Simulation summary

At the r2SCAN+U level, Ca3Co2O7 (#9) shows a cell volume per atom of 11.1 Å³ per atom.
According to r2SCAN+rVV10, Fr2RbTaTe4 (#121) has a cell volume per atom of 46.7 Å³ per atom.
According to r2SCAN, MgAg8Ga2 (#12) has a cell volume per atom of 17.1 Å³ per atom.
According to r2SCAN, BaCa2Au (Immm) has a cell volume per atom of 37.2 Å³ per atom.
At the r2SCAN level, Ag2TcO2F4 (#12) shows a cell volume per atom of 14.1 Å³ per atom.
As measured, Na2Cd(SO4)2·4H2O (P21/c) has a volume of 10.44 Å³/atom (298 K, diffraction). According to r2SCAN, astrakhanite-type Na2Cd(SO4)2·4H2O has a cell volume per atom of 10.3 Å³ per atom.
At the r2SCAN level, Ni7Ga2Ge2 (#187) shows a cell volume per atom of 12.1 Å³ per atom.
At the r2SCAN+rVV10 level, Nd3AgSiSe7 (#173) shows a cell volume per atom of 24.7 Å³ per atom.